Calculated properties

Calculations on tetragonal Rb2N3I (P4/mbm) with optB88-vdW yield an enthalpy of formation of -0.8 eV/atom.

Calculations on Ti2S3Te (P3m1) with HSE06 (remark: doubtful: it includes the strain energy of another functional's geometry) yield an enthalpy of formation of -1.3 eV/atom.

With PBEsol, we obtain for cubic TiAgZnAl (F-43m) an enthalpy of formation of -0.1 eV/atom.

With optB88-vdW, we obtain for PbSc2RuO6 (R3) (remark: doubtful: it includes the strain energy of another functional's geometry) an enthalpy of formation of -2.5 eV/atom.

Calculations on orthorhombic Mn2FeSi (Pmmm) with optB86b-vdW (remark: doubtful: it includes the strain energy of another functional's geometry) yield an enthalpy of formation of -0.3 eV/atom.

Calculations on hexagonal Zr2HfN (P63/mmc) with PBEsol yield an enthalpy of formation of -1.0 eV/atom.

With LDA, we obtain for monoclinic ZnWO4 (C2/c) (remark: doubtful: it includes the strain energy of another functional's geometry) an enthalpy of formation of -2.1 eV/atom. As measured, ZnWO4 (P2/c) has a formation enthalpy of -1231 kJ/mol (298 K, Kubaschewski's thermochemical tables).

Calculations on tetragonal ZrIrGa5 (P4/mmm) with BEEF-vdW yield an enthalpy of formation of -0.4 eV/atom.

Calculations on NiAs-type ScTe with PBEsol yield an enthalpy of formation of -1.2 eV/atom.

With r2SCAN+rVV10, we obtain for cubic LiNi4Sb (F-43m) an enthalpy of formation of 0.0 eV/atom.

With r2SCAN+rVV10, we obtain for tetragonal VPd7 (I4/mmm) (remark: doubtful: it includes the strain energy of another functional's geometry) an enthalpy of formation of -0.2 eV/atom.

With HSE06, we obtain for VTa (P4/nmm) an enthalpy of formation of 0.0 eV/atom.

With HSE06, we obtain for monoclinic ordered MgSiP0.5SbAs0.5 (C2) an enthalpy of formation of -0.2 eV/atom.

Calculations on orthorhombic Ga5AlP4Sb2 (Pmm2) with r2SCAN yield an enthalpy of formation of -0.4 eV/atom.

With PET-MAD-S 1.6 (machine-learned potential), we obtain for trigonal Ca2ZnF6 (P-3m1) an enthalpy of formation of -3.6 eV/atom.

Calculations on tetragonal BaCu2P4 (I4/mmm) with HSE06 (remark: doubtful: it includes the strain energy of another functional's geometry) yield an enthalpy of formation of -0.5 eV/atom.